caledonite Pb5Cu2(CO3)(SO4)3(OH)6; r2SCAN; volume per atom 13 Å³ per atom [measured: volume = 12.39 Å³/atom (diffraction)]
MgAl2O4 spinel (Fd-3m), Mg on Al's site; the study of a defect in DD-RSH-CAM (on r2SCAN's structures); defect acceptor level above the VBM (DD-RSH-CAM) 2.40 eV; DD-RSH-CAM energy separation between the deepest defect level and the nearer of the VBM and CBM 2.40 eV
GaNbRh2 (I4/mmm, tetragonal); r2SCAN+rVV10; ΔEf -0.7 eV/atom
GaCo4Fe (C2/m, monoclinic), V_Co^{×} center, Co-rich growth conditions; r2SCAN; ΔEf 1.4 eV
Ca5Ge2As6 (Pbam), (100) surface; r2SCAN (remark: may be polar); γ_surf 0.7 J/m²
IrHf2N2(110) (I4/mmm, tetragonal); r2SCAN; E_vac − EF 3.5 eV
SnCdMg14 (P-6m2, hexagonal); r2SCAN; elongation of the equilibrium crystal shape 1; equilibrium morphology flatness 1.16; fraction of the Wulff shape covered by the predominant {hkl} family 43 %; average surface energy γ_avg of the Wulff particle 0.62 J/m²; E_f of a 5 nm nanoparticle 0.078 eV/atom; sphericity of the Wulff shape 0.92
BaBr4 (P-1, triclinic); HSE06; calculated energy band gap 3.0 eV
ScGa15Te8Se32 (I-4), (101) surface; r2SCAN; γ_surf 0.3 J/m²
Sn2ZrO6 (P-31m, trigonal); HSE06 with spin-orbit coupling where it matters, at 300 K; electron density-of-states effective mass (HSE06) 0.39 m_e
lithium hafnate (Cmmm, orthorhombic); r2SCAN; volume per atom 11 Å³ per atom
GaScO3 (C2/m, monoclinic); r2SCAN, without spin-orbit coupling, at 300 K; DOS effective mass of electrons mde 0.48 m_e; density of states effective mass of holes mdh 5.62 m_e
Cu3PdSr4(001) (Pmm2, orthorhombic); the study of adsorption in HSE06+D4 (starting from r2SCAN's structures) (remark: on one of two sides that nearly tie); energy of adsorption of hydrogen from D4-corrected HSE06 -0.22 eV; ΔE_ads(CO) at the HSE06-D4 level -0.77 eV; difference in adsorption energies (H minus CO) at the HSE06-D4 level 0.55 eV
SnNi3Zn2O8(100) (C2/m, monoclinic); r2SCAN; γ_surf 1.1 J/m²
Hf7ScO16 (Fm-3m, cubic); r2SCAN; bulk modulus B0 258 GPa
LiSnCl3 (R-3); derived from HSE06, and from the study of self-trapping (r2SCAN+rVV10, with the carrier's self-interaction removed), with any spin-orbit correction; calculated separation of the self-trapped hole level from the CBM (any SOC correction included in the gap) 1.35 eV